Computed values

tetragonal WSi2 (I4/mmm), -2.4% biaxial strain in the (001) plane | PBEsol | out-of-plane strain normal to (001) 0.972 %
orthorhombic BaTiO₃ | GW (G0W0 from PBE) | calculated bandgap 3.72 eV [lab value: BaTiO3 (tetragonal, P4mm): band gap 3.3 eV]
SiPdGe (P4/nmm) | MACE-MPA-0 (machine-learned potential) | heat of formation 0.01 eV per atom
In₂AlP₂As (P3m1, #156) | PBE | mass per unit volume 4.285 g/cm^3 | average nearest-neighbor distance 2.518 Å | lattice parameter a 4.151 Å | c-axis lattice parameter 10.22 Å | mean distance between the indium site and the 4 closest atoms 2.581 Å
WN (P6₃/mmc, #194) | PBEsol | density of states within about 0.2 eV of the Fermi energy 0.325 states/eV per atom
RbWAs2F (P4/mmm) | optB86b-vdW | average volume per atom 21.5 A^3/atom
LuRhCo (Imma, #74), -3% biaxial strain parallel to (001) | PBEsol | largest Rh–ligand distance in the first coordination shell 3.081 Å | out-of-plane strain normal to (001) 3.670 %
LiSbS₃ (R3c, #161) | PBEsol | orientationally averaged effective hole mass (harmonic average) 0.833 m0
MoTe₂, 2D form | BLYP | calculated bandgap 0.00 eV
TiSi₂O₆ (C222, #21), at 3 GPa | PBEsol (remark: doubtful) | mean distance between the titanium site and the 4 closest atoms 1.790 Å
TiTaMo (Imma, #74), +1.8% [100]/[001] shear strain | PBEsol | average nearest-neighbor distance 2.703 Å | shortest Ti–neighbor distance in the first coordination shell 2.577 Å | largest Ti–ligand distance in the first coordination shell 2.660 Å
Ta₃V (P2/m, #10) | PBEsol | average volume per atom 16.6 A^3/atom
Y2AlInN4 (I-4m2) | PET-MAD-S 1.6 (machine-learned potential) | average volume per atom 12.8 A^3/atom
HfSi2O6 (C2) | HSE06@PBE | calculated bandgap 6.74 eV
Sr2ZnWO6 (Fm-3m), at 2 GPa | r2SCAN | average volume per atom 12.5 A^3/atom [lab value: Sr2ZnWO6 (Fm-3m) at ambient pressure: volume 12.59 Å³/atom (diffraction)]
Ga₂PI (P3m1, #156) | rVV10 | heat of formation -0.27 eV per atom